Task: estimate the DFT (PBEsol) result for neutral Rh_Hf in Al3Rh2Hf3 (P-62m, No. 189) (24-atom cell, from the pure elements).
Answer: formation energy 0.62 eV

Q: What does HSE06 hybrid DFT give for the CuRh4Zr5 (110) surface (P4/mmm, No. 123) (7.0 Å film)?
A: The vacuum work function is 3.86 eV.

Task: estimate the EAM (force field) result for AlAu4 (I4/m, No. 87) (remark: doubtful: it relaxed to a cell whose proportions differ from the given one's by over 8%).
Answer: volume 17.4 Å3/atom
In the lab, AlAu4 (P213) shows a volume of 16.59 Å³/atom (diffraction).

Task: estimate the SOGGA result for the Co4Ir5 (110) surface (I4/mmm, No. 139) (11.0 Å film) (remark: not the ground state; doubtful).
Answer: vacuum work function 5.09 eV

Task: estimate the PET-OMAD-S (machine-learned potential) result for In2AgAu6 (P4_2/mnm, No. 136).
Answer: E_f -0.12 eV per atom

Q: What does DFT-LDA give for the PdCaBN (100) surface (P4/nmm, No. 129) (5.6 Å film) (remark: doubtful: it includes the strain energy of another functional's geometry)?
A: The γ_surf is 1.57 J m-2.

Q: What does r2SCAN+D3(BJ) give for a sheet of 2H-TaS2 (P6_3/mmc, No. 194) (1 layer)?
A: The average nearest-neighbour interatomic distance is 2.470 Å, the vertical distance between the top and bottom atoms is 3.104 Å and the lattice parameter a is 3.328 Å.

Task: estimate the r2SCAN meta-GGA result for the Be2MgSe3 (010) surface (Cc, No. 9) (11.5 Å film).
Answer: γ_surf 0.52 J m-2

Q: What does r2SCAN+D3(BJ) give for Li substituting for Si in CuSiO3 (Pmma) (25% Li) (remark: not the ground state)?
A: The lattice parameter a is 8.010 Å, the lattice parameter b is 2.845 Å, the lattice constant c is 4.582 Å, the average distance from the dopant site to its 4 nearest neighbors is 1.806 Å and the lattice volume change on a per-atom basis is -7.110 %.

Task: estimate the DFT-LDA result for a (001) film of Rh (about 9 Å thick, with Ni for the outermost Rh).
Answer: total magnetic moment per atom 0.32 μ_B/atom

Q: What does MACE-MPA-0 (machine-learned potential) give for the Cu4Pd7Ti (10-10) surface (P-3m1, No. 164) (3.7 Å film)?
A: The γ_surf is 1.49 J m-2.

Q: What does r2SCAN meta-GGA give for the Al5Pd2Ba (010) surface (Immm, No. 71) (11.0 Å film)?
A: The average nearest-neighbour interatomic distance is 2.601 Å, the distance between the top and bottom atomic planes of the slab is 9.722 Å and the shortest interatomic distance d_min is 2.350 Å.

Q: What does HISS give for SnPbSSe (R-3m, No. 166) (remark: doubtful)?
A: The average electron effective mass is 0.12 m_e.

Q: What does DFT (PBEsol) give for the CrTi2 (101) surface (I4/mmm, No. 139) (14.5 Å film)?
A: The density of states within about 0.2 eV of the Fermi energy is 1.669 states/eV per atom.

Q: What does r2SCAN meta-GGA give for neutral V_Al in Al2FeSc (P4/mmm, No. 123) (32-atom cell, from the pure elements) (remark: doubtful: it relaxed to a cell whose proportions differ from the given one's by over 8%)?
A: The formation energy is 2.27 eV.

Task: estimate the HISS result for a (110) film of Pt5Ta (about 14 Å thick ({311} on the underlying cubic axes), with Ni for the outermost Pt).
Answer: vacuum work function 4.92 eV